Computed values

## Ge2SbAlTe5 in P3m1, P3m1 order with 10% unlike pairs
LDA results
density of states within about 0.4 eV of the Fermi level: 0.348 states/eV per atom

## Sn₃SiO₈ in R3̄, No. 148, [112̄0] axis strained by +3%, remaining dimensions unchanged
vdW-DF-cx results
energy relative to the unstrained cell: 10.64 meV/atom
uniaxial stress, positive in tension: 10.43 GPa

## Mo₃ReS₈ in P6̄m2, No. 187, at 1.5 gigapascals
SCAN results
density of states within about 0.4 eV of the Fermi level: 0.232 states/eV per atom

## InGaN₂ in P4̄m2, No. 115
GFN1-xTB (tight binding) results
remark: without LO-TO splitting
highest zone-center phonon: 437 cm⁻¹

## SnSSe in P2/m, No. 10
LDA results
calculated band gap: 0.6 eV
expt.: SnSSe (alloy, P-3m1): band gap 1.59 eV (nanostructure, diffuse reflectance)

## Ge₄S₃SeTe₄ in P3m1, No. 156, at the lattice parameters of Sn₄S₃SeTe₄
GGA-PBE results
remark: doubtful: a control may not isolate what it is meant to, or may not be quite as described
density of states within about 0.4 eV of the Fermi level: 0.699 states/eV per atom

## half-Heusler MgAuSn
PBE+D3(BJ) results
volume: 22 Å³ per atom
expt.: volume 21.95 Å³/atom (diffraction)

## TiS2, sheet
GGA-PBEsol results
work function: 5.8 eV